DFT results

Within evGW0@r²SCAN, Zn3Cd3S2Te4 [#8] is found to have a theoretical minimum vertical band gap of 1.296 eV. cubic perovskite MgCsCl3 [#221] (P = 2 GPa) was studied in DD-RSH-CAM, where its theoretical minimum vertical band gap equals 7.673 eV. Experimentally, MgCsCl3 (P63/mmc) at ambient pressure has a band gap of 8.5 eV. Within GW (G₀W₀@r²SCAN), GaAgCdSe2S [#1] (with the lattice vectors of MgAgGaSe2S) is found to have a theoretical minimum vertical band gap of 1.141 eV. strontium scandium oxide (Sr3Sc2O6) [#139] ((001) in-plane biaxial strain of +2.4%, no out-of-plane cell relaxation) was studied in DFT-LDA, where its theoretical minimum vertical band gap equals 2.537 eV. K2Tl3InBr6 [C2] (+1% biaxial strain in the (001) plane) was studied in hybrid DFT (HSE06), where its theoretical minimum vertical band gap equals 3.292 eV. Within RS-DDH, 3R-MoS2 ([1-100], [0001] shear strain component = +3.6%) is found to have a theoretical minimum vertical band gap of 2.208 eV. calcium magnesium antimonide (CaMg2Sb2) [#164] was studied in SCAN, where its theoretical minimum vertical band gap equals 1.852 eV. Within hybrid DFT (HSE06), Li2InAlSeS3 [P1] is found to have a theoretical minimum vertical band gap of 3.769 eV. lead magnesium tin telluride (Pb2MgSnTe4) [#99] was studied in hybrid DFT (HSE06), where its theoretical minimum vertical band gap equals 0.621 eV and its direction-averaged hole mass m_h (harmonic mean) equals 0.078 m₀. Ca2SiTe4 [I-42m] was studied in DFT (PBEsol), where its theoretical minimum vertical band gap equals 1.349 eV. lithium tin oxide (Li2SnO3) [#36] was studied in DSH, where its theoretical minimum vertical band gap equals 5.355 eV. Within B1WC, barium aluminum zirconium oxide (BaAl2ZrO6) [#164] is found to have a theoretical minimum vertical band gap of 3.866 eV.